Benchmark for CoTi (Pm-3m)

C12. Calculations give 119.1 GPa with PBE, 108.4 GPa with PET-OMat-S (machine-learned potential), 150.8 GPa with PBEsol, 127.3 GPa with EAM (force field) and 102.8 GPa with r²SCAN. Experiment gives 129 GPa (rectangular parallelepiped resonance).